formula & space group & functional & shear elastic modulus [GPa] & elastic modulus (E) [GPa] & Poisson's ratio σ & density ρ [g/cm3] & bulk modulus [GPa] & elastic anisotropy index Aᵁ & measured \\
\hline
AgPd4Ba2Ge3 & P-4m2 & DFT-r2SCAN & 20.6 & 57.0 & 0.39 & 7.96 & 83.7 & 1.0 & - \\
Cu2MgSc3 & P4/mmm & DFT-r2SCAN & 40.8 & 103 & 0.26 & 4.13 & 70.2 & 0.63 & - \\
La5Cu5O13 & P4/m & DFT-r2SCAN & 69.8 & 183 & 0.31 & 7.24 & 160 & 0.29 & - \\
distrontium divanadate & C2/m & DFT-r2SCAN & 22.8 & 61.3 & 0.34 & 3.57 & 61.1 & 4.9 & - \\
colquiriite-type CrCaLiF6 & - & r²SCAN+U & 34.0 & 87.8 & 0.29 & 3.23 & 70.7 & 1.1 & - \\
barium iron arsenide & I4/mmm & DFT-r2SCAN & 36.2 & 90.4 & 0.25 & 6.15 & 60.0 & 0.22 & bulk modulus = 65.7 GPa (tetragonal ThCr2Si2-type, 300 K, high-pressure synchrotron powder XRD) \\
ScBiSbO6 & P-31c & DFT-r2SCAN & 75.7 & 194 & 0.28 & 6.73 & 144 & 0.37 & - \\
Nb2Mg3O8 & Cmce & DFT-r2SCAN & 60.5 & 154 & 0.27 & 4.12 & 110 & 0.24 & - \\